delafossite CuCrO2 | RPBE | spin moment of Cr: 2.40 μB [expt.: ordered moment = 2.8 μB (single crystal, for Cr, 5 K, neutron diffraction)]
tetragonal Cr5B3 (space group I4/mcm, tetragonal) | r2SCANh | spin moment of Cr: 1.39 μB
Cr3C2 (space group Pnma) | PBE+D3 | spin moment of Cr: 0.00 μB | spin moment of C: 0.00 μB
cochromite (CoCr2O4) | r2SCAN meta-GGA | spin moment of Cr: 2.40 μB
rhombohedral CrF3 (space group R-3c, rhombohedral) | vdW-DF-cx | spin moment of Cr: 2.39 μB [expt.: ordered moment = 3 μB (rhombohedral VF3 type, for Cr, neutron diffraction)]
Cr23C6 (space group Fm-3m) | r2SCAN+D3 | spin moment of Cr: 2.09 μB
Cr2GeC MAX phase (space group P63/mmc) | DFT (PBE) | spin moment of Cr: 0.74 μB
zircon-type YCrO4 | SCAN | spin moment of Cr: 0.80 μB